DFT results

As measured, MnCo2Si (Fm-3m) has a saturation moment per atom of 1.25 μB (Heusler L2_1, low temperature magnetometry).
Q: What does r2SCAN meta-GGA give for L21 MnCo$_{2}$Si?
A: The magnetic moment per atom is 1.25 Bohr magnetons per atom.

Q: What does r2SCAN meta-GGA give for Bi$_{5}$Ge$_{2}$O$_{12}$ (space group C2/m) (remark: the magnetic order is undecided)?
A: The largest atom-resolved magnetic moment is 0.14 μ_B, the spontaneous magnetization is 0.04 T, the abs(P(E$_{F}$)) is 3 % and the magnetic energy difference ΔE = E$_{other}$ − E$_{FM}$ (lowest-energy other order) is 1 meV per magnetic atom.

Task: estimate the r2SCAN+U result for V$_{2}$Nb$_{3}$O$_{6}$ (space group R3).
Answer: incompressibility 154 GPa

Task: estimate the r2SCAN meta-GGA result for Be$_{7}$O$_{6}$S (space group R3).
Answer: incompressibility 192 GPa

Q: What does r2SCAN+rVV10 give for ordered W$_{0.5}$Mo$_{0.5}$TeS (001) (space group Pmn2$_{1}$)?
A: The surface energy per unit area is 0.22 J m⁻².

Q: What does r2SCAN meta-GGA give for GaYAs$_{2}$ (space group Pna2$_{1}$)?
A: The incompressibility is 58 GPa.

Q: What does r2SCAN meta-GGA give for GaCsP$_{2}$ (space group Cmme)?
A: The magnetic moment per atom is 0.00 Bohr magnetons per atom.

Q: What does r2SCAN+rVV10 give for Sn$_{3}$In$_{3}$AuPt$_{2}$ (space group P3m1)?
A: The volume is 22.4 Å3/atom.

Task: estimate the r2SCAN meta-GGA result for ilmenite SnTiO$_{3}$.
Answer: crystallographic density D$_{x}$ 4.43 g/cm3, signed distance to the hull of all other phases (positive above) 11 meV atom⁻¹ and energy of cohesion 5.84 eV atom⁻¹

Q: What does r2SCAN meta-GGA give for Nb$_{2}$AlGdO$_{6}$ (space group Ima2)?
A: The crystallographic density D$_{x}$ is 6.57 g/cm3, the signed distance to the hull of all other phases (positive above) is 65 meV atom⁻¹ and the energy of cohesion is 6.81 eV atom⁻¹.

Task: estimate the r2SCAN meta-GGA result for Nd$_{2}$SrB$_{15}$H$_{2}$ (space group P4/mmm).
Answer: crystallographic density D$_{x}$ 4.37 g/cm3, signed distance to the hull of all other phases (positive above) 23 meV atom⁻¹ and electronic DOS g(E$_{F}$) 0.08 per eV per atom

Task: estimate the HSE06 hybrid DFT result for ordered Ga$_{0.5}$Al$_{1.5}$O$_{3}$ (space group Ia$\bar{3}$).
Answer: magnetic moment per atom 0.00 Bohr magnetons per atom

Q: What does r2SCAN+U give for PdMnO$_{4}$ (space group Fdd2)?
A: The crystallographic density D$_{x}$ is 6.35 g/cm3.

Task: estimate the r2SCAN+rVV10 result for Pa$_{2}$ThTe$_{2}$ (107) (space group I4/mmm).
Answer: surface energy per unit area 1.00 J m⁻²

Task: estimate the r2SCAN+rVV10 result for NbO$_{2}$I (space group Ama2).
Answer: volume 21.1 Å3/atom

Q: What does Boltzmann equation in PET-MAD, on a structure that the potential relaxed and DFT didn't give for Cd$_{3}$Tl$_{2}$Te$_{4}$ (space group C2/c) (temperature: 300)?
A: The mean relative phonon linewidth at 300 K (BTE, machine-learning potential) is 15.68 %.